Simulation summary

When CrTiSbO6 (space group P-421m) is calculated with r2SCAN+U, with HSE06's ε∞, the ε_s is 27.

We ran r2SCAN on scheelite-type BaWO4 (space group I41/a) and found that its ε_s is 9. Experiment gives it a static permittivity of 8.4 (powder, microwave permittivity measurement).

When orthorhombic FeNdO3 is calculated with r2SCAN+U, with HSE06's ε∞, the ε_s is 24.

When Ti2PbO6 (space group Pbcn) is calculated with r2SCANh, the ε_s is 39.